According to rev-vdW-DF2, tetragonal Sc5GaP6 [P4/mmm, tetragonal] has a density of states within about 0.4 eV of the Fermi level of 0.238 states/eV per atom.

According to HSE06, Hf4Ru8SnGe3 [Pm-3m] has a calculated smallest direct gap of 0.509 eV.

At the PBEsol level, hexagonal Mg12Zn2In3Ga [P-6, hexagonal] (+1% biaxial strain in the (10-10) plane) shows a volume of 21 Å³ per atom.

According to vdW-DF2, orthorhombic IrSn4 [Ccce, orthorhombic] (+1% uniaxial strain along [001]) (remark: doubtful) has a density of states within about 0.2 eV of the Fermi level of 0.403 states/eV per atom.

At the r2SCAN+rVV10 level, CO2 [P42/mnm] (at 2 GPa) shows a volume of 12 Å³ per atom. When CO2 (Pa-3) at ambient pressure is measured, the volume is 14.82 Å³/atom (150 K, diffraction).

According to MACE-MPA-0+D3(BJ) (machine-learned potential), B8 MgTe (+1% uniaxial strain along [1-100], other dimensions held) has an energy relative to the unstrained cell of 0.684 meV/atom and a uniaxial stress, positive in tension of 0.851 GPa.

According to r2SCAN, tetragonal Hf9Pd11 [I4/m, tetragonal] (at 4 GPa) has a lattice constant a of 10.18 Å, a lattice constant c of 6.728 Å, a density of 13.23 g/cm³, a mean distance to the nearest neighbour of 2.731 Å and a mean distance from the Hf site to its first shell of neighbours of 2.831 Å.

According to r2SCAN+D3(BJ), C6H9NO4S [P21/c] has a volume of 9 Å³ per atom. As measured, C6H9NO4S (P21/c) has a volume of 9.61 Å³/atom (163 K, diffraction).

At the LDA level, monoclinic InAlPSb [P21/m, monoclinic] (-2% biaxial strain in the (001) plane) shows a density of states within about 0.2 eV of the Fermi level of 0.340 states/eV per atom.

According to r2SCAN-L, InGaAs2 [R-3m] (+0.75% biaxial strain in the (11-20) plane) has a density of states within about 0.2 eV of the Fermi level of 0.570 states/eV per atom and a mean Fermi velocity of 7.126 10⁵ m/s.

At the WC level, tetragonal Mn5Fe4Pd [P4/mmm, tetragonal] shows a net magnetic moment of 1.7 μB per atom.

According to MS-B86bl, PdCo3GeSi3 [R3] (at 10 GPa) has a volume of 11 Å³ per atom.

According to HSE06, Pb4Mg2Se5Te [P-3m1] (-1.2% biaxial strain in the (11-20) plane) has a lattice constant a of 4.217 Å, a lattice constant c of 20.76 Å, a density of 7.191 g/cm³, a mean distance to the nearest neighbour of 2.934 Å, a shortest distance from Se to its first shell of neighbours of 2.771 Å and a longest distance from Se to its first shell of neighbours of 3.080 Å.

At the WC level, triclinic Au2CuAsO4 [P1, triclinic] (remark: doubtful: it includes the strain energy of another functional's geometry) shows a formation energy of -0.4 eV per atom.

At the LDA level, monoclinic MgSc2Se2S2 [C2, monoclinic] shows a volume of 25 Å³ per atom.

According to SCAN+rVV10, BiGaTeO6 [P312] has a volume of 13 Å³ per atom.